How well do first-principles methods describe C6H8O4 (P-1)?

Volume. Calculations give 9.084 Å³/atom with HSE06+D3, 8.75 Å³/atom with r²SCAN+D3(BJ), 8.774 Å³/atom with SevenNet-0+D3(BJ) (machine-learned potential), 8.599 Å³/atom with r²SCAN+rVV10 and 8.828 Å³/atom with rVV10. Measurements give 9.30 Å³/atom (150 K, diffraction).